Within vdW-DF, BiGeTe2 [R-3m, no. 166] is found to have a volume of 34 Å³ per atom.
Ti2TaPb [P4/mmm, no. 123] was studied in DFT-LDA, where its formation energy per atom equals -0.1 eV atom⁻¹.
CdSc2Ag [P4/mmm, no. 123] (constrained to the CdY2Ag lattice) was studied in SG4, where its density of electronic states g(E) within roughly 0.2 eV on either side of the Fermi level equals 1.056 states/eV per atom and its average vF equals 2.909 10⁵ m/s.
Within HSE, MgHgSiGeAs4 [I-4] is found to have a formation energy per atom of -0.2 eV atom⁻¹.
Within r²SCAN+D3(BJ), indium(II) sulfide [Pnnm, no. 58] (ε_biax = +1% in the (001) plane) (remark: without LO-TO splitting) is found to have a maximum zone-center phonon frequency (no LO-TO splitting) of 333 cm-1. Measurements on unstrained InS (Pnnm) find a highest zone-centre phonon of 317.6 cm⁻¹ (single crystal, 300 K, Raman scattering).
Within r²SCAN, AuPbBi [F-43m, no. 216] (constrained to the AuSnBi lattice) is found to have a lowest ω_opt(Γ) (< 0 if imaginary) of 76.25 cm-1.
Within PET-OMat-S (machine-learned potential), VGeO4 [I-4, no. 82] (uniaxial strain ε = -2% along [001]) (remark: without LO-TO splitting) is found to have a maximum zone-center phonon frequency (no LO-TO splitting) of 872 cm-1.
Within vdW-DF-C09, MgZnTe2 [Pmc21] (+1.2% biaxial strain in the (100) plane) is found to have a volume of 32 Å³ per atom.
Zn5S2Se3 [Imm2, no. 44] was studied in r²SCAN50, where its calculated smallest direct gap equals 5.283 eV. As measured, ZnS0.4Se0.6 (alloy, F-43m) has a band gap of 2.83 eV (film, optical transmittance).
Within r²SCAN, BaPbBO3Br [P3, no. 143] (ε_biax = +1.2% in the (0001) plane) is found to have a volume of 23 Å³ per atom.
Hf2PtPd [P4/mmm] was studied in GGA-PBEsol, where its density of electronic states g(E) within roughly 0.2 eV on either side of the Fermi level equals 0.863 states/eV per atom, its average vF equals 5.515 10⁵ m/s, its unscreened plasma energy averaged over polarisation directions equals 6.448 eV, its ħω_p,ab equals 6.335 eV, its ωp ∥ c equals 6.668 eV and its ρ × λ (directional average) equals 6.988 10⁻¹⁶ Ω m².
MoRu2Al [P4/mmm, no. 123] was studied in DFT-LDA, where its formation energy per atom equals -0.4 eV atom⁻¹.
Within HSE, TaRuNiCu [Pmmm, no. 47] (ε_biax = -2.4% in the (001) plane) is found to have a volume of 13 Å³ per atom.
Within r²SCAN, NiPd5GeSi2 [Amm2] is found to have an electron-phonon mass enhancement parameter λ of 0.300 and an electronic mean free path at room temperature of 10.41 nm.
Within PET-OMat-S (machine-learned potential), BeCu2 [I4/mmm, no. 139] is found to have a B0 of 144 GPa.
Ga2AlAsS3 [Cm, no. 8] was studied in GGA-PBEsol, where its volume equals 22 Å³ per atom.